| formula | space group | system | functional | remark | theoretical smallest direct gap [eV] | experiment |
|---|---|---|---|---|---|---|
| In3Al4P5As2 | Cm | - | HSE06@PBE | - | 1.856 | - |
| TaNbO5 | Pm | -1.2% isotropic strain within the (001) plane | HSE06 | - | 4.156 | - |
| tetragonal PbTiO3 | P4mm | +3% biaxial strain in the (001) plane | PBE | - | 1.761 | - |
| BiSbSe3 | Cm | - | LDA | doubtful: the gap is so narrow that the bands may be crossed or inverted | 0.190 | - |
| SnSi7 | Pm | +1% isotropic strain within the (001) plane | PBEsol | doubtful: the gap is so narrow that the bands may be crossed or inverted | 0.045 | - |
| Sn2SiGeO8 | Immm | +1% biaxial strain in the (001) plane | r2SCAN | - | 1.545 | - |
| Sc2InGa2N5 | R-3m | +1.5% biaxial strain in the (0001) plane | optB88-vdW | - | 1.452 | - |
| MoW3Se8 | - | two-dimensional structure, same cell size and shape as MoW3S8 | LAK | - | 1.623 | - |
| lonsdaleite (carbon) | - | - | PBEsol | - | 4.948 | C (diamond): smallest direct gap = 7.3 eV (E0' transition) |
| Ba2LaAg5Se6 | C2/m | - | PBEsol | - | 1.161 | - |
| CdTiBi2 | R3m | same cell size and shape as CdTiSb2 | PBEsol | doubtful: the gap is so narrow that the bands may be crossed or inverted | 0.433 | - |
| cubic Cs3Sb | Fm-3m | - | HSE06@PBE | - | 1.810 | Cs3Sb (alloy, Fd-3m): band gap = 1.6 eV (300 K) |
| Ba2S3 | I41md | - | PBE+D3 | - | 1.447 | - |
| YGaAl2N4 | P3m1 | -3% [0001] uniaxial strain | PBEsol | - | 2.432 | - |
| K3BaSe2Br | P4/mmm | - | B3LYP | - | 2.062 | - |
| SnSiO4 | Cmmm | same cell size and shape as TiSiO4 | HSEsol | - | 4.627 | - |